- Ag3P11 [Cm, No. 8], -4.5% equibiaxial strain in (001), other strain components zero: PET-OMat-S (machine-learned potential) strain-induced change in total energy 36.45 meV per atom, direction-averaged in-plane stress σ_ip (positive for tension) -6.906 GPa
- Hf2WTiO8 [C222, No. 21]: LAK magnetic moment per atom 0.17 Bohr magnetons per atom
- BiZnSbO [P4/nmm, No. 129]: WC DOS within ~0.2 eV of E_F 0.209 states/eV per atom
- Ba5MgTe5S [Cm, No. 8]: PET-OMat-S+D3(BJ) (machine-learned potential) compression modulus 32 GPa
- VMo3S7Se [Cm, No. 8], under uniaxial strain of -1% in the [001] direction: r2SCAN+D3(BJ) cell volume per atom 17.8 Å^3/atom
- TiC [P63/mmc, No. 194], at p = 8 GPa: DFT (r2SCAN) DOS within ~0.2 eV of E_F 0.233 states/eV per atom, average electron speed at the Fermi level 4.490 10⁵ m/s
- TaSnSSe3 [P3m1]: DFT (LDA) calculated band gap 0.00 eV
- CoGe2 [Cmce], -1% uniaxial strain along [100]: DFT (r2SCAN) cell volume per atom 14.0 Å^3/atom
- Zr3AlO [Cmcm, No. 63], +0.5% biaxial strain parallel to (001): DFT (LDA) DOS within ~0.2 eV of E_F 0.582 states/eV per atom
- Co3NiAl2 [Cm, No. 8], +0.8% biaxial strain parallel to (100): DFT (r2SCAN) DOS within ~0.2 eV of E_F 0.628 states/eV per atom, spin polarization P close to the Fermi level -43.77 %, maximum site-projected spin moment 1.654 μ_B, strain-induced change in total energy 0.311 meV per atom, direction-averaged in-plane stress σ_ip (positive for tension) 0.542 GPa
- TaWIrNi5 [Amm2, No. 38]: DFT (r2SCAN) Θ_D (elastic) 392.7 K
- γ-PbGe4O9, under uniaxial strain of +1.2% in the [100] direction: HSEsol calculated direct band gap 5.312 eV
- Ti2NbTe4 [C2/m, No. 12], +1.5% biaxial strain parallel to (001): DFT-PBEsol DOS within ~0.2 eV of E_F 0.840 states/eV per atom, spin polarization P close to the Fermi level 4.32 %, maximum site-projected spin moment 0.341 μ_B, strain-induced change in total energy 3.719 meV per atom, direction-averaged in-plane stress σ_ip (positive for tension) 2.013 GPa
- SrBiO3 [P21/c, No. 14], -1.5% biaxial strain parallel to (010): DFT (r2SCAN) unit-cell edge length a 5.868 Å, b-axis length 6.218 Å, c 10.22 Å, ρ 7.484 g cm⁻³, average nearest-neighbor distance ⟨d_NN⟩ 2.212 Å, d_min(Bi–first shell) 2.112 Å [measured: SrBiO3 (P21/c): a = 5.948 Å (diffraction refinement in P21/n, on the paper's own axes)]
- Ca2TeCl2 [P-3m1, No. 164]: r2SCAN+D3(BJ) G_VRH 18.50 GPa, Young's modulus E in the Hill approximation 48.33 GPa, elastic stiffness coefficient c11 65.64 GPa, elastic stiffness coefficient c12 30.33 GPa, elastic stiffness coefficient c13 36.03 GPa
- SnAu2SbBi2 [Cm], at 3 GPa: HISS+SOC (remark: doubtful: the k-mesh, or the interpolation on it, may be too coarse) DOS within ~0.2 eV of E_F 0.334 states/eV per atom